compound, space group, system, theory, result, experimental value
CoCuAl4, P4/mmm, -, PET-OMat-S (machine-learned potential), cell volume per atom 15.6 Å3/atom, -
BaPd2Bi2, P4/mmm, -, WC, DOS near E_F (about ±0.2 eV) 0.478 states/eV per atom, -
Bi7AsSe4, P3m1, -, GFN1-xTB (tight binding), C11 41.60 GPa; C12 122.5 GPa; C13 77.29 GPa; C33 102.9 GPa; C44 -190.8 GPa, -
theta-Al2O3, C2/m, under uniaxial strain of +0.8% in the [010] direction, PET-OMat-S (machine-learned potential), cell volume per atom 9.7 Å3/atom, unstrained Al2O3 (C2/m): volume 9.37 Å³/atom (diffraction)